Simulation summary

At the Boltzmann equation in PET-MAD, on a structure that the potential relaxed and DFT didn't level, monoclinic silver antimony disulfide in #15 (temperature: 300) shows an orientationally averaged κ_ph at T = 300 K from the BTE with MLIP force constants of 0.63 W m-1 K-1, a κ_L along the highest-κ_L direction (BTE, MLIP, 300 K) of 0.82 W m-1 K-1, a κ_L along the lowest-κ direction at 300 K (MLIP, BTE) of 0.47 W m-1 K-1, an anisotropy factor κ_lat(max)/κ_lat(min) at T = 300 K from the BTE with MLIP force constants of 1.76, an orientation-averaged phonon thermal conductivity at 300 K excluding phonon-isotope scattering (BTE with MLIP force constants) of 0.63 W m-1 K-1 and an average fractional linewidth Γ/ω at T = 300 K from the phonon BTE with an ML potential of 4.50 %. Experimentally, AgSbS2 (alloy, Fm-3m) has a thermal conductivity of 0.4 W/(m K) (300 K).
According to DFT (r2SCAN), monoclinic terbium iron arsenide (TbFe4As3) in #12 (remark: 4f moments left out) has a net magnetic moment μ of 0.0 μB per atom.